First-principles data

Föppl-structure dilithium peroxide was studied in GW (G0W0 from HSE06), where its theoretical Eg (direct) equals 6.728 eV. In the lab, it shows an optical gap of 3.0 eV (powder, 295 K, UV/Vis diffuse reflectance).
carbon disulphide (Pbcn) (at 0.5 GPa) was studied in optB88-vdW (remark: doubtful), where its electron effective mass equals 1.24 m₀.
Within v2-sregTM, AuW3 (Pm-3n) (+1.6% uniaxial strain along [111], other dimensions held) is found to have a theoretical band gap of 0.00 eV.
Au3In2Pd3 (Pmmm) (-1% uniaxial strain along [001]) was studied in DFT (PBEsol), where its volume per atom equals 16.6 Å³/atom.